Simulation summary

C49 titanium disilicide in Cmcm, (001) face, t_film = 8.9 Å / rSCAN / density of electronic states g(E) within roughly 0.2 eV on either side of the Fermi level: 0.314 states/eV per atom
LuBa2Cu3O6 in P4/mmm, (101) face, t_film = 7.2 Å / SevenNet-0 (machine-learned potential) / surface energy γ: 0.69 J/m2
lithium orthothiophosphate in I-42m / HSE06@PBE / calculated bandgap: 3.93 eV
SnSSe in P3m1 / HSE03 / calculated minimum direct band gap: 1.617 eV
K2As2SnS6 in P-3 / DFT (LDA) / calculated largest gap near EF: 0.867 eV / calculated ε(lowest unoccupied) − ε(highest occupied): 0.867 eV [expt.: band gap 1.89 eV (powder, diffuse reflectance)]
cubic strontium titanium oxide in Pm-3m / DFT (LDA) / Hill-averaged shear modulus GH: 128.1 GPa / Young's modulus (Voigt–Reuss–Hill average): 317.5 GPa / elastic tensor component C11: 386.6 GPa / elastic tensor component C12: 111.3 GPa / elastic tensor component C44: 122.1 GPa / Poisson's ratio (Voigt–Reuss–Hill average): 0.239 [expt.: shear modulus 117 GPa (perovskite, isotropic aggregate), Young's modulus 285 GPa, C11 318.1 GPa (single crystal, 293 K, ultrasonic), C12 100.64 GPa (cubic, single crystal, 298 K), C44 123.6 GPa (cubic, single crystal), Poisson's ratio 0.23]
Mg5S4Se in I-4m2 / DFT (r2SCAN) / calculated largest gap near EF: 3.636 eV / calculated ε(lowest unoccupied) − ε(highest occupied): 3.636 eV
RbLaS2 in R-3m, (11-20) face, t_film = 8.5 Å / optB88-vdW / calculated minimum direct band gap: 2.370 eV
ordered GaSe0.5S0.5 in P-3m1, 2D sheet, number of layers: 4 / PBE+D3(BJ) / calculated bandgap: 1.47 eV
LaPdRuSn2 in I-4m2 / PET-MAD-S 1.6 (machine-learned potential) / enthalpy of formation: -0.57 eV per atom
ordered In0.5Ga0.25Al0.25Sb in Cm, (010) face, t_film = 9.1 Å / PW91 / calculated bandgap: 0.85 eV
zirconium diselenide in Pca2_1, (100) face, t_film = 10.0 Å / HSE06@PBE / conduction band minimum below the vacuum level: 2.76 eV [expt.: ZrSe2 (P-3m1): electron affinity 5.02 eV ((001) face, photoemission threshold minus known band gap)]
AgCoGaO3 in Pmn21 / PBE+rVV10L / calculated bandgap: 0.00 eV
ordered Sc0.8In0.2N in R-3m / PET-OMat-S (machine-learned potential) / incompressibility: 186 GPa
ordered Ta0.5Nb0.5N in P-6m2, (11-20) face, t_film = 8.9 Å / r2SCAN+SOC / electron work function: 3.98 eV
hafnium monocarbide, film, in (001) orientation,, ≈9-Å-thick layer / RPBE / electron work function: 3.54 eV
iron(II) chloride in R-3m / rev-vdW-DF2 / average volume per atom: 20.3 Å^3/atom [expt.: volume 21.91 Å³/atom (diffraction)]
Tl2ZnGeSe4 in I-42m, (100) face, t_film = 7.9 Å / DFT (PBEsol) / ionisation energy: 5.71 eV
wurtzite gallium(III) nitride in P6_3mc, neutral point defect H_{i}, in the gallium-rich limit, using a cell of 36 atoms / DFT (PBE) (remark: doubtful: it includes the strain energy of another functional's geometry) / ΔEf: 3.40 eV
B20 cobalt monosilicide, neutral point defect V_{Co}, in the cobalt-rich limit, using a cell of 32 atoms / DFT (PBE) / ΔEf: 1.45 eV
NaBeAs in P6_3/mmc, (11-20) face, t_film = 5.7 Å / BLYP / conduction band minimum below the vacuum level: 2.92 eV
ordered BaSi0.75Ge0.25O3 in P1 / vdW-DF-cx (remark: doubtful: it includes the strain energy of another functional's geometry) / enthalpy of formation: -2.96 eV per atom
HfTeSe, sheet / r2SCAN+rVV10 / electron work function: 4.94 eV
In3NPAs in P3m1 / DFT (PBE) / density of electronic states g(E) within roughly 0.2 eV on either side of the Fermi level: 0.127 states/eV per atom
IrRh4Al5 in P4/m / DFT (PBE) (remark: doubtful) / density of electronic states g(E) within roughly 0.4 eV on either side of the Fermi level: 0.276 states/eV per atom
FeB-type titanium monosilicide in Pnma, neutral point defect Si_{i}, supercell size: 32 atoms / DFT (LDA) / density of electronic states g(E) within roughly 0.4 eV on either side of the Fermi level: 0.472 states/eV per atom
Al6P4SbAs in Cm, (010) surface, 17.9 Å film / HSE06@PBE / conduction band minimum below the vacuum level: 4.25 eV
CuGaAsCl in Cc, (010) face, t_film = 11.8 Å / DFT (PBE) / surface energy γ: 0.18 J/m2
indium(III) arsenide, film, in (110) orientation,, about 9 Å thick, with antimony in place of the outermost arsenic / DFT (PBE) / mean NN distance: 2.690 Å / distance between the outermost atomic planes: 7.643 Å / nearest-neighbour distance from a substitution site to the rest of the slab: 2.802 Å
NiCu, film, in (11-20) orientation,, thickness ≈ 7 Å, indexed as {110} in the underlying cubic cell / DFT (LDA) / calculated bandgap: 0.00 eV
Ti2NbN3 in Immm, (001) face, t_film = 18.2 Å / DFT (r2SCAN) / density of electronic states g(E) within roughly 0.2 eV on either side of the Fermi level: 0.407 states/eV per atom
anti-rutile dititanium nitride / RPBE (remark: doubtful: it includes the strain energy of another functional's geometry) / enthalpy of formation: -1.19 eV per atom [expt.: formation enthalpy -1.373 eV/atom (handbook value quoted as experimental)]